compound & space group & case & experiment & functional & remark & highest-frequency Γ mode without LO–TO splitting [cm^-1] \\
\hline
Al$_{2}$GaSb$_{4}$Sc & P4/mmm, tetragonal & - & - & SevenNet-0 (machine-learned potential) & without LO-TO splitting & 181 \\
Hf$_{2}$MgO$_{6}$Zn & R3, rhombohedral & - & - & PBEsol & without LO-TO splitting & 657 \\
AsRbSZn$_{2}$ & I-4m2, tetragonal & - & - & PET-MAD-S 1.6 (machine-learned potential) & without LO-TO splitting & 352 \\
SrAu2 & P6/mmm & -0.5% biaxial strain in the (0001) plane & - & r²SCAN & without LO-TO splitting & 126 \\
ordered Al$_{0.75}$In$_{0.25}$ & Pm-3m, cubic & (111) plane strained biaxially by +0.75% & - & PBE & without LO-TO splitting & 235 \\
wurtzite boron nitride & - & +1.5% uniaxial strain parallel to [0001] & unstrained BN (hexagonal, P63/mmc): highest zone-centre phonon = 1370 cm⁻¹ (Lorentz oscillator parameters from literature infrared data) & LDA & without LO-TO splitting & 1125 \\
hexagonal cadmium(II) telluride & - & under 1.5 GPa & CdTe (F-43m) at ambient pressure: highest zone-centre phonon = 141 cm⁻¹ (Raman scattering) & PBEsol & without LO-TO splitting & 154 \\
ordered Ga$_{0.5}$Al$_{0.5}$As & P3m1, trigonal & - & - & r²SCAN & without LO-TO splitting & 360 \\
In$_{3}$Sb$_{3}$Se$_{4}$Te$_{5}$ & Cm, monoclinic & - & - & PET-OMat-S+D3(BJ) (machine-learned potential) & without LO-TO splitting & 180 \\
cubic Ba$_{2}$BiO$_{6}$Ta & - & -0.75% uniaxial strain parallel to [001] & - & PBE & without LO-TO splitting & 782 \\
Sr2AsF & P4/mmm & -1% biaxial strain in the (001) plane & - & PBEsol & without LO-TO splitting & 259 \\
CoHgPb$_{4}$ & I422, tetragonal & - & - & PBEsol & without LO-TO splitting & 159 \\